ZnGa2S4 (I-42m) / PBEsol / maximum phonon frequency at Γ (simulation cell) 361.6 cm-1
Ca2AuCu (Fm-3m) / LDA (VWN) / DOS within ~0.2 eV of E_F 0.736 states/eV per atom / mean carrier speed at the Fermi energy 6.036 10⁵ m/s
Ru2Al3 (I4/mmm), uniaxial strain ∥ [100]: -1% / LDA / V/N 13.2 A^3/atom
CdS (P42/mnm), -1.2% uniaxial strain along [110] / Stillinger-Weber (force field) / V/N 27.1 A^3/atom [experimental value: unstrained CdS (F-43m): volume 24.81 Å³/atom (diffraction)]
ReAlPb (I4mm) / r2SCAN / V/N 17.6 A^3/atom
CdCaTe2 (P4/mmm) / PET-OMAD-S (machine-learned potential) / stiffness matrix element C44 13.91 GPa / Poisson's ratio (Voigt–Reuss–Hill average) 0.286 / aggregate compressional wave velocity V_P 3.553 km/s / isotropic aggregate V_S 1.945 km/s / Debye temperature from elastic constants 209.6 K
Cs2KCdF6 (C2/m) / HISS / computed bandgap 0.00 eV
LiIrTe2 (R-3m) / HSE06 / electron effective mass 0.44 m_0
MgZnAl (Imma) / r2SCAN / formation enthalpy -0.06 eV/atom
Ca2PdAuP2 (P-6m2) / MACE-MPA-0 (machine-learned potential) / G_VRH 32.62 GPa / Hill-averaged Young's modulus 85.87 GPa / stiffness matrix element C11 156.4 GPa / stiffness matrix element C12 84.36 GPa / stiffness matrix element C13 49.25 GPa / stiffness matrix element C33 81.44 GPa
In4GaP4Sb (Imm2), P = 3 GPa / PET-MAD-S 1.6 (machine-learned potential) / softest optical mode frequency at q = 0 (negative if unstable) 33.10 cm-1
Cd2SiO4 (I-42d) / PBEsol+D3(BJ) / computed minimum direct band gap 1.578 eV
Cd2Mg2S3Se (Amm2) / HSE06 / computed minimum direct band gap 2.670 eV / hole effective mass m_h* harmonically averaged over directions 0.516 m_0
LaZr2Ga2 (I4/mmm) / HSE06 (remark: doubtful: it includes the strain energy of another functional's geometry) / formation enthalpy -0.47 eV/atom
Hf2Zr3MoN6 (P-62m) / HSE06 / computed bandgap 0.00 eV
WNi2Pd2 (Cm) / HSE06 / bulk modulus K 234 GPa
In4Ga3AlAs8 (P-4m2) / PET-OMat-S (machine-learned potential) (remark: without LO-TO splitting) / top zone-centre optical mode 343 cm-1
CuCd2GaTe4 (I-42m) / r2SCAN+D3(BJ)-ATM / formation enthalpy -0.41 eV/atom
Zr2SnPtSe4Te4 (Cm) / r2SCAN+D3(BJ) / V/N 27.8 A^3/atom
CdSiPAs (I212121) / r2SCAN / formation enthalpy -0.24 eV/atom
Fr2MoOBr5 (I4mm), lattice fixed to that of Fr2MoOCl5 / PBEsol / maximum atom-resolved spin moment 0.429 Bohr magnetons
Fr4ZnSb2 (R-3m) / PBEsol / softest optical mode frequency at q = 0 (negative if unstable) 18.88 cm-1
alpha-As2Te3 (C2/m), -1.5% uniaxial strain along [001] / LDA / E(ε) − E(0) 0.912 meV atom⁻¹ / uniaxial stress σ (positive in tension) -0.652 GPa
Ni4Sn5Ge3 (P-43m) / r2SCAN / softest optical mode frequency at q = 0 (negative if unstable) 59.07 cm-1